With PET-OMAD-S (machine-learned potential), we obtain for ordered Mg0.4Cd0.4Hg0.2S0.2Se0.8 in Pm, #6 a volume of 26.7 Å³ per atom.
Calculations on SnGe2Se3 in Cm, #8 with PET-OMat-S (machine-learned potential) yield a volume of 25.6 Å³ per atom.
Calculations on ordered WS1.2Se0.8 in Cm, #8 with PBE+D3(BJ) yield a volume of 18.5 Å³ per atom.
With DFT-PBE, we obtain for WGeSi in I4mm a volume of 14.6 Å³ per atom.
Calculations on W2Co2BP in Pmn21, #31 with DFT-PBEsol yield a volume of 10.9 Å³ per atom.
With rev-vdW-DF2, we obtain for MnBi2Se2Te2 in R3m a volume of 28.7 Å³ per atom.
Calculations on ordered PbZr0.5Ti0.5O3 in P4mm, #99 with DFT-PBEsol yield a volume of 13.5 Å³ per atom.
With DFT (r2SCAN), we obtain for Mg3ZnCd2O6 in Pm, #6 a volume of 13.2 Å³ per atom.
Calculations on GeHf3Si2N8 in Pm with DFT-PBE yield a volume of 14.2 Å³ per atom.
In the lab, Os (P63/mmc) shows a volume of 13.99 Å³/atom (diffraction). Calculations on hcp osmium with DFT-PBEsol yield a volume of 13.9 Å³ per atom.
With DFT-PBE, we obtain for VNbO4 in Cmmm, #65 a volume of 11.2 Å³ per atom.
As measured, ScPO4 (I41/amd) has a volume of 10.50 Å³/atom (diffraction). Calculations on zircon-type scandium phosphate in I41/amd, #141 with DFT-PBE yield a volume of 10.8 Å³ per atom.
Calculations on LiSbS2 in P21/m with DFT-PBE yield a volume of 21.9 Å³ per atom.
In experiments on BeCl2 (Ibam), the volume is 22.58 Å³/atom (diffraction). Calculations on BeCl2 in P-3m1 with PBE+D3(BJ) yield a volume of 17.3 Å³ per atom.
With PET-OMat-S (machine-learned potential), we obtain for CdAlCrS4 in Imma, #74 a volume of 19.7 Å³ per atom.
Calculations on ordered CdSe0.2Te0.8 in Cm, #8 with Stillinger-Weber (force field) yield a volume of 32.7 Å³ per atom.
Calculations on Ga3PAsSb in Imm2, #44 with PET-OMAD-S (machine-learned potential) yield a volume of 23.6 Å³ per atom.
In experiments on RuO2 (P42/mnm), the volume is 10.45 Å³/atom (diffraction). With DFT (r2SCAN), we obtain for ruthenium dioxide in Pa-3, #205 a volume of 9.4 Å³ per atom.
With DFT-PBE, we obtain for Zr3Si2GeN8 in C2, #5 a volume of 12.4 Å³ per atom.
Calculations on K2SeS2 in Cmc21 with DFT-PBEsol yield a volume of 26.5 Å³ per atom.
Calculations on ReW3S6Se2 in P3m1, #156 with PBE+D3(BJ) yield a volume of 18.0 Å³ per atom.
With DFT-PBEsol, we obtain for HfZrSiGe in Pmn21 a volume of 17.5 Å³ per atom.
With EAM (force field), we obtain for PdNi in C2/m, #12 a volume of 13.1 Å³ per atom.
In the lab, Al (Fm-3m) shows a volume of 16.60 Å³/atom (diffraction). Calculations on aluminum in Fm-3m, #225 with DFT-PBE yield a volume of 16.5 Å³ per atom.
With PET-OMat-S (machine-learned potential), we obtain for yttrium nickel borocarbide in I4/mmm, #139 a volume of 10.9 Å³ per atom.
In experiments on NiAs (P63/mmc), the volume is 14.07 Å³/atom (diffraction). Calculations on nickeline (nickel arsenide) in P63/mmc, #194 with DFT-PBE yield a volume of 14.5 Å³ per atom.
Calculations on ordered Hf0.5Zr0.5O2 in Cmmm, #65 with DFT-PBEsol yield a volume of 12.6 Å³ per atom.
With SevenNet-l3i5 (machine-learned potential), we obtain for Sn3ZnO4 in Cmmm (remark: doubtful: it relaxed to a cell whose proportions differ from the given one's by over 8%) a volume of 14.9 Å³ per atom.
Calculations on ordered Mg0.75Zn0.25O in C2/m, #12 with PET-OMat-S (machine-learned potential) yield a volume of 9.8 Å³ per atom.
With DFT-PBE, we obtain for ordered Sn0.25Si0.125Ge0.625 in P-42m, #111 a volume of 26.3 Å³ per atom.
With MACE-MPA-0 (machine-learned potential), we obtain for GeTiO3 in P4mm, #99 a volume of 13.5 Å³ per atom.
With DFT (r2SCAN), we obtain for ordered In0.5Ga0.5N in P3m1, #156 a volume of 13.4 Å³ per atom.